First-principles data

Compound; Space group; experimental value; Theory; Atomic volume [A^3/atom]
Zn2AuCu2Ni2; #12; -; r2SCAN; 12.5
Cu14Tl5Se10; #12; volume 20.10 Å³/atom (293 K, diffraction); r2SCAN; 20.0
Mn2NbTi; #123; -; r2SCAN; 13.7
La2(C4O4)(SO4)2·4H2O; #14; volume 10.85 Å³/atom (diffraction); r2SCAN+rVV10; 10.6
SnInPt4Ba2; #164; -; r2SCAN; 25.9
Be2Cs2S3; #15; -; r2SCAN+rVV10; 28.6
MoK2As2O9; #14; -; r2SCAN; 15.9
L12 Tl3Tm; -; volume 25.22 Å³/atom (diffraction); r2SCAN; 25.9
NpZnPb2O8; #65; -; r2SCAN; 13.5
TlCs2AsF6; #225; -; r2SCAN; 20.9
FeHf2Si; #63; -; r2SCAN; 16.4
GaRhZr; #62; -; r2SCAN; 17.0
Zn4Mg4Ba5; #87; -; r2SCAN; 32.5
Al5NiTi; #123; -; r2SCAN; 15.2
Zn2LaGe2; #129; -; r2SCAN; 19.9
La2AgF8; C2/m; -; r2SCAN; 16.6